## B1 HfC, Rh<sub>Hf</sub>, sublattice concentration 1/16
r²SCAN results
substitutional energy: 4.61 eV

## BiTaO4 (P-1), Hf substituting for Ta (site 2 of 2), 1 in 4
PBEsol results
remark: doubtful: the moment doesn't fit the electron count, so bands are partly filled on this k-mesh
theoretical widest DOS gap near the Fermi level E<sub>F</sub>: 2.662 eV
theoretical E<sub>gap</sub> (HOMO-LUMO): 0.000 eV
experiment: undoped BiTaO4 (P-1): band gap 2.77 eV (powder, UV-visible diffuse reflectance)

## trigonal BaRuPtO<sub>6</sub> (P312), (11-20) face, film thickness 10.5 Å
r²SCAN+rVV10 results
conduction band minimum below the vacuum level: 5.34 eV

## tetragonal Hf<sub>2</sub>IrSi<sub>2</sub> (P4/mbm)
PET-MAD-S 1.6 (machine-learned potential) results
remark: without LO-TO splitting
maximum zone-center phonon frequency (no LO-TO splitting): 439 1/cm